rhombohedral B2HfO6Sr (R-3) by HSE06 → calculated Eg 7.1 eV
monoclinic BC2N (Pm), orbitals: B C N by r2SCAN+rVV10 → calculated Eg (freestanding monolayer) 1.76 eV
Sr2Br3 (P63mc) by r2SCAN → D_calc 4.13 g/cc, decomposition energy ΔEd (compound minus competing phases) 28 meV per atom, cohesive energy 3.67 eV atom⁻¹
monoclinic lithium orthotantalate (P2/c) by HSE06 → calculated Eg 6.2 eV [expt.: Li3TaO4 (alloy, Fm-3m): band gap = 4.65 eV]
tetragonal BrCsHgI2 (P4/mbm), no spin by r2SCAN+rVV10 → D_calc 5.44 g/cc, cohesive energy 2.18 eV atom⁻¹
monoclinic Li7Ni3O10 (C2/m) by r2SCAN+U → D_calc 4.05 g/cc, decomposition energy ΔEd (compound minus competing phases) 51 meV per atom
monoclinic CoH6Sc (C2/m), compare: mixture by BEEF-vdW against the same mixture → BEEF-vdW energy relative to the mixture of competing phases 118 meV per atom
tetragonal AuLaO4Sr (I4mm) by HSE06 → ΔHf -1.9 eV atom⁻¹
rhombohedral chromium trihydride (R-3c) by r2SCAN → maximum altermagnetic splitting ΔE_max 0.16 eV, energy by which the lowest altermagnetic ordering is favored over its best non-AM competitor 71.8 meV per magnetic atom
GdAuGa (Pnma) by r2SCAN → largest local moment 7.10 Bohr magnetons, μ_0M_s 0.00 T, absolute value of the spin polarization at EF 0.0 %, energy of the lowest non-ferromagnetic order relative to the ferromagnetic state -4 meV per magnetic atom
Tl2HgSnSe4 (I-42m) by DD-r2SCANH with spin-orbit coupling → lowest direct band-to-band transition energy minus band gap in DD-r2SCANH 0.00 eV
rhombohedral Co15Lu2Mg2 (R-3m) by r2SCAN → largest local moment 1.85 Bohr magnetons, μ_0M_s 1.12 T, absolute value of the spin polarization at EF 56 %, energy of the lowest non-ferromagnetic order relative to the ferromagnetic state 132 meV per magnetic atom
MnV2Te3 (P-3m1) by r2SCAN → V/N 24 A^3/atom
cubic HfTc2U (Fm-3m) by PBE → net magnetization 0.3 μB per atom
monoclinic Cr4MnS8V (P2/m) by HSE06 → ΔHf -1.1 eV atom⁻¹
tetragonal BeCd3S4 (I-42m) by PBEsol, at 300 K with vibrations → vibrationally corrected PBEsol equilibrium volume at 300 K 21.66 A^3/atom